First-principles data

At the r2SCAN level, the H$_\text{i}$ defect in GdScPd in P$\bar{6}$2m shows a binding energy for single-H insertion of 0.69 eV, a volume change on inserting one H atom of 0.3 Å3 and a change in the cell's net magnetic moment due to a single hydrogen interstitial of -0.63 μ_B.
At the a learned potential, harmonic, on a structure that the potential relaxed and DFT didn't level, Sr$_{3}$SiO$_{5}$ (tristrontium silicate) in I4/mcm shows a lowest zone-center optical phonon frequency (MLIP, imaginary shown as negative) of 70 cm-1, a highest zone-centre mode wavenumber from an ML force field neglecting LO/TO splitting of 955 cm-1, a lowest cell-doubling zone-boundary phonon frequency (MLIP, imaginary modes shown as negative) of -82 cm-1, a MLIP minimum phonon frequency ω$_{min}$ (negative if imaginary, otherwise 0) of -82 cm-1 and a maximum phonon frequency (machine-learning potential) of 1030 cm-1.
At the r2SCAN level, AcOF (actinium oxyfluoride) in F$\bar{4}$3m shows an E$_{f}$ of -4.1 eV per atom.
At the r2SCAN level, ErRuSi in Pnma shows a V/N of 17 Å³/atom.
According to r2SCAN, NaAgSc$_{2}$O$_{4}$ in R$\bar{3}$m has a net spin moment of 0.0 μB per atom.
According to r²SCAN+rVV10, Ba$_{2}$IrPtGa$_{2}$ in P2$_{1}$/m has a density of 8.90 g/cc, an energy relative to competing phases of 73 meV per atom, a cohesive energy of the solid of 4.68 eV per atom and a DOS at the Fermi level of 0.51 per eV per atom.
At the r2SCAN level, Si: silicon with 1 N and 2 Si added, structure 9c8300 shows an energy relative to the initial configuration of -0.48 eV.
According to r2SCAN, W3ReSiAs5 in Cm has a net spin moment of 0.0 μB per atom.
According to r2SCAN, K$_{2}$CdP$_{2}$O$_{7}$ in C2 has a calculated E$_{g}$^dir of 4.39 eV.
According to r2SCAN, LaSnSb$_{2}$ in P4/nmm has a net spin moment of 0.0 μB per atom.
According to HSE06, Al$_{2}$H$_{3}$F$_{3}$ in R$\bar{3}$ has a calculated E$_{g}$^dir of 4.78 eV.
According to r2SCAN, CaGdPd6 in Pmma (remark: the magnetic order is undecided) has a net spin moment of 0.9 μB per atom.
According to Quantum ESPRESSO (PBE, equivalent core), the −2% strained H-Si(O)(O)-O-Si-CH$_{3}$ dimer has an O 1s CLS of 0.08 eV and a 2p core-level shift (CLS) of the right-hand silicon atom of 1.47 eV.
At the HSE06 level, Ba$_{2}$P$_{2}$S$_{6}$ (barium hexathiohypodiphosphate) in P2$_{1}$/c shows a calculated E$_{g}$^dir of 4.30 eV. When it is measured, the band gap is 4.3 eV (powder, 295 K, UV-vis diffuse reflectance).
At the r2SCAN level, CaHPO$_{4}$ (dicalcium phosphate) in C2 shows an E$_{f}$ of -2.6 eV per atom. In experiments on CaHPO4 (P-1), the formation enthalpy is -1814.4 kJ/mol (single crystal, 298 K).
According to VASP (PBE, k-mesh), the NV⁻ center in 3C-SiC under (−1, −1, +2)% strain has a 0–0 transition energy of 1.050 eV and a Δμ$_{z}$ of -0.222 D.